| compound | symmetry | system | measured | method | remark | volume [Å³/atom] |
|---|---|---|---|---|---|---|
| WMo3 | P2/m | - | - | r²SCAN | - | 15.8 |
| Cu₃Sn | P6₃/mmc | -1.5% uniaxial strain along [1-100] | unstrained Cu3Sn (Cmcm): volume = 14.29 Å³/atom (293 K, diffraction) | r²SCAN | - | 14.0 |
| CoNi₃Si₈ | Pmmm | - | - | GFN1-xTB (tight binding) | - | 14.5 |
| TaCo₂ | Fd3̄m | - | volume = 12.59 Å³/atom (diffraction) | EAM (force field) | - | 13.0 |
| BiPO₄ (bismuth orthophosphate) | Cmmm | - | BiPO4 (P21/m): volume = 13.44 Å³/atom (diffraction) | PBEsol | - | 11.6 |
| TiNbCSi | R3m | - | - | PBEsol | - | 13.3 |
| LiAgTa₂O₆ | R32 | +3% biaxial strain in the (0001) plane | - | PBE | - | 12.2 |
| ordered In₀.₆Ga₀.₄P | R3m | -1.5% biaxial strain in the (0001) plane | - | PBEsol | - | 22.7 |
| Ru₇Rh₂Pt₅ | P3m1 | - | - | r²SCAN | - | 14.2 |
| RbCaInP₂ | P4̄m2 | +2.4% biaxial strain in the (001) plane | - | MACE-MPA-0 (machine-learned potential) | - | 35.5 |
| InH₂F | P4/mmm | -0.75% uniaxial strain along [001] | - | PET-OMat-S (machine-learned potential) | - | 15.5 |
| wurtzite gallium monophosphide | - | - | GaP (F-43m): volume = 20.24 Å³/atom (diffraction) | GFN1-xTB (tight binding) | - | 22.5 |
| hexagonal-diamond Ge | P63/mmc | - | Ge (Fd-3m): volume = 22.64 Å³/atom (298 K, diffraction) | rev-vdW-DF2 | - | 23.9 |
| CaCu5-type LaCu₅ | - | - | - | LAK | - | 16.6 |
| Na2V3Cl8 | R-3m | - | - | PBEsol | not the ground state | 22.1 |
| CoNiAl | Cm | -1% biaxial strain in the (001) plane | - | PET-OMat-S (machine-learned potential) | - | 11.5 |
| PbCdS₂ | Cm | - | - | rev-vdW-DF2 | - | 23.8 |
| Sc₃TiAl₂O₉ | P4/mmm | - | - | PBEsol | - | 10.1 |
| Mg₅ZnO₆ | P31m | at 5 GPa | - | PET-OMAD-S (machine-learned potential) | - | 11.4 |
| Mo₃WS₅Se₃ | P3m1 | +1.6% biaxial strain in the (0001) plane | - | GFN1-xTB (tight binding) | doubtful: it relaxed to a cell whose proportions differ from the given one's by over 8% | 18.7 |
| Sc₂TaVO₈ | I4̄ | - | - | r²SCAN | - | 10.7 |
| 4H-elemental silicon | - | +1% biaxial strain in the (11-20) plane | unstrained Si (Fd-3m): volume = 20.02 Å³/atom (298 K, diffraction) | PBEsol | - | 20.4 |
| rock-salt PbSe | Fm-3m | at 4 GPa | PbSe (Fm-3m) at ambient pressure: volume = 28.67 Å³/atom (298 K, diffraction) | GFN1-xTB (tight binding) | - | 25.0 |
| ZnIn2Se2Te2 | C2 | - | - | PBEsol | - | 29.8 |